At the PBEsol level, a free-standing 2D crystal of Bi$_{2}$Te$_{3}$ (bismuth(III) telluride) shows a lattice parameter along the a axis of 4.338 Å, an average nearest-neighbor distance ⟨d$_{NN}$⟩ of 3.076 Å and an out-of-plane distance between the outermost atoms of 7.502 Å.
According to MACE-MPA-0 (machine-learned potential), orthorhombic LuZrNO$_{2}$ (Pmma) has a heat of formation of -2.37 eV atom⁻¹.
At the PBE level, omega-phase titanium ((11$\bar{2}$0) in-plane biaxial strain of +0.8%) shows a density of states within about 0.2 eV of the Fermi energy of 1.007 states/eV per atom, a total energy per atom referenced to zero strain of 1.593 meV/atom and an avg. in-plane stress (+ = tension) of 1.757 GPa.
According to PBE, a free-standing 2D crystal of Sn$_{2}$S$_{3}$Se (strained +2% along both in-plane axes) (remark: doubtful) has an ionisation energy of 6.26 eV.
According to PBEsol, tetragonal BaCaHfZrO$_{6}$ (I$\bar{4}$) ((100) in-plane biaxial strain of +1%) has an effective mass of electrons of 1.22 m_0.
According to HSE06@PBE, rutile-type zirconium oxide ((001) plane strained biaxially by +1%, remaining dimensions unchanged) has a calculated smallest direct gap of 5.580 eV. In experiments on unstrained ZrO2 (monoclinic, P21/c), the smallest direct gap is 5.3 eV (electron energy loss spectroscopy).
According to PET-OMAD-S (machine-learned potential), WO3 (P4/nmm) has an elastic stiffness coefficient c$_{44}$ of 58.01 GPa, a Hill-averaged Poisson ratio of 0.269, a v$_{L}$ (polycrystal) of 6.580 km s⁻¹, a v$_{t}$ (polycrystal) of 3.702 km s⁻¹ and a Debye temperature from elastic constants of 509.9 K. In the lab, WO3 (phase not stated) shows a Debye temperature of 380 K (1 to 55 K, calorimetric, heat capacity).
According to PBEsol, Mo4GaSe8 (F-43m) (remark: doubtful) has a density of states within about 0.4 eV of the Fermi energy of 0.378 states/eV per atom and a spin polarisation near the Fermi level of -20.05 %.